We ran r²SCAN on CsTbCdSe3 (Cmcm, #63) and found that its atomic volume is 32.2 Å³/atom. Experimentally, it has a volume of 31.23 Å³/atom (153 K, diffraction).